Calculated properties

With GFN1-xTB (tight binding), we obtain for 3R-MoS2 (space group R3m) (+1.5% biaxial strain in the (0001) plane) a calculated widest gap near the Fermi level of 1.482 eV and a calculated gap between filled and empty levels of 1.482 eV.

With r2SCAN+D4, we obtain for Ga4TeSeS2 (space group P3m1) a hole mass (harmonic mean over directions) of 0.268 m_e.

Calculations on an anatase-type ZrO2(110) slab (film thickness 7.1 Å) with rigid-ion Morse (force field) yield a surface energy of 2.7 J/m². In experiments on ZrO2 (monoclinic, P21/c), the mean surface energy is 3.4 J/m² (surface enthalpy, anhydrous surface, averaged over facets, calorimetry on nanoparticles).

With DFT-PBE, we obtain for Sr substituting for Sc (site 2 of 2) in Sc3Al2N5 (space group C2/m) (1 in 9) a calculated widest gap near the Fermi level of 0.624 eV and a calculated gap between filled and empty levels of 0.000 eV.

Calculations on N substituting for O (3-fold site) in high-temperature clinoenstatite (MgSiO3) (space group C2/c) (8.33% N) with PBE+D2 yield a net spin moment of the cell of 1 μB and a largest spin moment on one atom of 0.711 μB.

With DFT-PBE, we obtain for a rhombohedral PtFe(10-10) slab (space group R-3m) (film thickness 5.5 Å) a surface energy of 1.8 J/m².

With MACE-MPA-0+D3(BJ) (machine-learned potential), we obtain for an O_i× center in trigonal SnSSe (space group P3m1) (pure-element reservoirs, 24-atom supercell) a formation energy of -0.7 eV.

With HSE06@PBE, we obtain for a trigonal LiAlS2(11-20) slab (space group P3m1) (film thickness 7.5 Å) a calculated band gap of 3.8 eV.

With DFT (r2SCAN), we obtain for a Nb_Mo× center in trigonal NbMo2 (space group P-3m1) (27-atom host supercell) a density of states within about 0.4 eV of the Fermi level of 0.545 states/eV per atom.

Calculations on a beta-CsCl(110) slab (film thickness 22.5 Å) with DFT-PBEsol yield an electron affinity of 1.3 eV.

With PBEsol+SOC, we obtain for a 2D sheet of W3Te2S4 an electron affinity of 3.6 eV.

Calculations on trigonal HfSiC2 (space group P3m1) with DFT-PBE yield a calculated widest gap near the Fermi level of 1.237 eV and a calculated gap between filled and empty levels of 1.237 eV.

With HSE06+D3(BJ), we obtain for hexagonal SrCaO2 (space group P-6m2) a calculated band gap of 4.7 eV.

Calculations on the (010) surface of PtPdSi2 (space group P21/m) (7.1 Å film) with PET-OMat-S (machine-learned potential) yield a surface energy of 1.3 J/m².

Calculations on Nb4CN4 (space group I4/m) with DFT-PBE yield a volume of 12 Å³ per atom.

Calculations on a hexagonal Fe3Sn(0001) slab (space group P6_3/mmc) (film thickness 4.3 Å) with MACE-MPA-0 (machine-learned potential) yield a surface energy of 1.3 J/m².

With DFT-PBEsol, we obtain for orthorhombic Cu4Ag2GaSn (space group Amm2) a volume of 14 Å³ per atom.

Calculations on a thortveitite-type Mg2As2O7(110) slab (film thickness 5.1 Å) with r2SCAN+rVV10 yield an electron affinity of 4.0 eV.

With DFT-PBEsol, we obtain for an InP(110) slab (film thickness 4.2 Å) an ionization energy of 5.4 eV. Experiment gives it an ionisation energy of 5.69 eV ((110) face, photoelectric threshold).

With DFT-PBEsol, we obtain for trigonal In3P2Sb (space group P3m1) a lowest optical phonon at the zone centre (negative if imaginary) of 28.97 cm⁻¹.

With DFT-PBE, we obtain for monoclinic Hf2ZrN2 (space group P2/m) a density of states within about 0.4 eV of the Fermi level of 0.388 states/eV per atom.

Calculations on hexagonal CrP (space group P6_3/mmc) with SevenNet-l3i5 (machine-learned potential) (remark: doubtful: it relaxed to a cell whose proportions differ from the given one's by over 8%) yield a formation energy of -0.5 eV per atom. Experiment gives CrP (Pnma) a formation enthalpy of -124 kJ/mol (give or take 0.044, at 298 K, by chemical transport).

Calculations on a Vac_Se× center in tetragonal SrTiO2Se (space group P4mm) (30-atom host supercell) with DFT-PBEsol yield a largest shift of a host atom of 0.123 Å.

Calculations on the (11-20) surface of CdHgSeTe (space group R3m) (8.9 Å film) with DFT-PBEsol yield an ionization energy of 5.3 eV.